Computed values

Q: What does PBEsol+DMFT give for Cr1 Ir6 Mo1 (P4/mmm) (-3% [100] uniaxial strain)?
A: The largest lasting moment of a d shell in the paramagnet is 1.610 μB, the largest instantaneous moment of a d shell is 2.516 μB and the mass enhancement of the quasiparticles is 2.016.

Q: What does PET-OMat-S (machine-learned potential) give for Ag1 In3 Sb3 (I4mm) (remark: doubtful: it relaxed to a cell whose proportions differ from the given one's by over 8%)?
A: The volume is 25.9 Å³ per atom.

Task: estimate the r2SCAN result for Pb2BeSSe2 (I4mm).
Answer: formation energy -0.49 eV per atom

Task: estimate the TASK result for Mg1 Se2 Zn1 (R3m).
Answer: calculated band gap 3.26 eV

Task: estimate the rev-vdW-DF2 result for TiMo3Se6Te2 (Imm2) (at 4 GPa).
Answer: calculated band gap 0.00 eV

Task: estimate the PET-OMat-S (machine-learned potential) result for In1 Pt6 Sb1 (P4/mmm).
Answer: shear modulus (Hill average) 45.61 GPa, Young's modulus (Hill average) 126.5 GPa, elastic constant C11 229.6 GPa, elastic constant C12 168.3 GPa, elastic constant C13 159.0 GPa and elastic constant C33 235.2 GPa

Q: What does vdW-DF give for Co1 Ti1 (Pm-3m) (-2.4% [111] uniaxial strain)?
A: The volume is 13.5 Å³ per atom.

Task: estimate the HSE06 result for Hf1 N5 Ta2 Ti2 (R-3m).
Answer: volume 10.2 Å³ per atom

Q: What does r2SCAN give for Fe1 Nb8 (Fmmm) (at p = 8 GPa)?
A: The lattice constant a is 4.502 Å, the lattice constant b is 9.659 Å, the lattice constant c is 13.59 Å, the density is 8.984 g/cm³, the mean distance to the nearest neighbour is 2.710 Å and the shortest distance from Fe to its first shell of neighbours is 2.714 Å.

Task: estimate the LDA result for Au3 Ni4 (I4/mmm) (non-spin-polarized).
Answer: density of states within about 0.4 eV of the Fermi level 1.615 states/eV per atom

Task: estimate the r2SCAN+rVV10 result for NiSi (Pmmn).
Answer: volume 11.2 Å³ per atom
In experiments on NiSi (Pnma), the volume is 12.15 Å³/atom (diffraction).

Task: estimate the r2SCAN result for ScTa2In3 (Cmmm).
Answer: density 10.30 g/cm³, mean distance to the nearest neighbour 2.944 Å, lattice constant a 4.298 Å, lattice constant b 12.59 Å, lattice constant c 4.476 Å and mean distance from the Ta site to its 12 nearest neighbours 3.045 Å

Q: What does HSE06 give for Mg1 Se1 Te1 Zn1 (Cc)?
A: The calculated smallest direct gap is 2.772 eV.

Q: What does HSE06 give for K2 O7 Sr1 Ta2 (I4/mmm) (-3% [110] uniaxial strain)?
A: The calculated band gap is 3.61 eV.
In experiments on K2 O7 Sr1 Ta2 (I4/mmm), the optical gap is 3.8 eV (roughly, at an unstated temperature, by diffuse reflectance, on a powder).

Task: estimate the rev-vdW-DF2 result for Hf1 O4 Sn1 (P-3m1).
Answer: electron effective mass 0.45 electron masses

Q: What does vdW-DF2 give for Al1 Bi1 Mg2 O6 (R3) (+0.8% (0001) biaxial strain)?
A: The calculated smallest direct gap is 1.914 eV.

Q: What does HSEsol give for Cr3GaC2 (P63/mmc) (-0.5% uniaxial strain along [11-20])?
A: The magnetic moment is 0.99 μB per atom.

Task: estimate the PBEsol result for Co5 Y1 (P6/mmm) (+0.75% shear deformation between [11-20] and [1-100]).
Answer: density of states within about 0.2 eV of the Fermi level 1.574 states/eV per atom, spin polarisation near the Fermi level -76.48 %, largest spin moment on one atom 1.462 μB, energy relative to the unstrained cell 0.108 meV/atom and shear stress 0.390 GPa
Experimentally, unstrained Co5 Y1 (CaCu5 type, P6/mmm) has an ordered moment of 1.74 μB (for Co, neutron diffraction).

Q: What does SCAN give for Cl1 H3 K2 Pd1 (Amm2) (remark: doubtful)?
A: The hole mass (harmonic mean over directions) is 0.975 m_e.

Task: estimate the optPBE-vdW result for ferrous tungstate (P-1) (keeping the CuWO4 lattice).
Answer: magnetic moment 0.67 μB per atom

Task: estimate the PBEsol result for a 2D sheet of As1 O6 Sb1 U1 (isotropic in-plane strain of +1%) (remark: doubtful).
Answer: electron affinity 4.19 eV

Q: What does LDA give for Co2 Ga2 Se5 (P-3m1) (at p = 4.5 GPa)?
A: The calculated band gap is 0.00 eV.

Q: What does PBEsol give for Zr4Nb5 (P-3m1)?
A: The density of states within about 0.2 eV of the Fermi level is 1.292 states/eV per atom, the shear modulus (Hill average) is 37.84 GPa, the Young's modulus (Hill average) is 103.5 GPa, the elastic constant C11 is 178.1 GPa, the elastic constant C12 is 90.07 GPa and the elastic constant C13 is 108.4 GPa.

Q: What does LMBJ give for F1 Na3 Te1 (Pm-3m) (+1% (001) biaxial strain)?
A: The electron effective mass is 0.37 electron masses.

Q: What does HSE06 give for Bi2 Mo1 O6 (I-42m)?
A: The calculated band gap is 3.88 eV.
When Bi2 Mo1 O6 (orthorhombic gamma phase (Aurivillius), Pca21) is measured, the band gap is 2.73 eV (powder, UV-Vis diffuse reflectance).

Q: What does vdW-DF2 give for Cu2 Sb1 Sn1 (P-6m2)?
A: The lowest optical phonon at the zone centre (negative if imaginary) is 58.01 cm⁻¹.

Q: What does PBEsol give for Al4 Ga1 Si1 Y2 (Amm2)?
A: The volume is 18.5 Å³ per atom.

Task: estimate the LDA result for C4H6Cl10Si4 (P-1) (at p = 8 GPa).
Answer: electron effective mass 0.98 electron masses

Q: What does MGGAC give for Co2 Fe1 Si1 (Fm-3m) (+1.5% [111] uniaxial strain)?
A: The magnetic moment is 1.50 μB per atom.
In the lab, unstrained Co2 Fe1 Si1 (Heusler L2_1, Fm-3m) shows a saturation moment per atom of 1.5 μB (low temperature magnetometry).

Q: What does SCAN give for Ni1 Pt1 Si4 (P21212) (keeping the NiPtGe4 lattice)?
A: The density of states within about 0.4 eV of the Fermi level is 0.379 states/eV per atom.

Task: estimate the vdW-DF-cx result for HfTi3Si4 (Pmmm) (-1% uniaxial strain along [100]).
Answer: calculated band gap 0.00 eV

Q: What does HSE06 give for Cu1 Hf1 Zr2 (P4/mmm) (remark: doubtful)?
A: The mean Fermi velocity is 3.669 10⁵ m/s.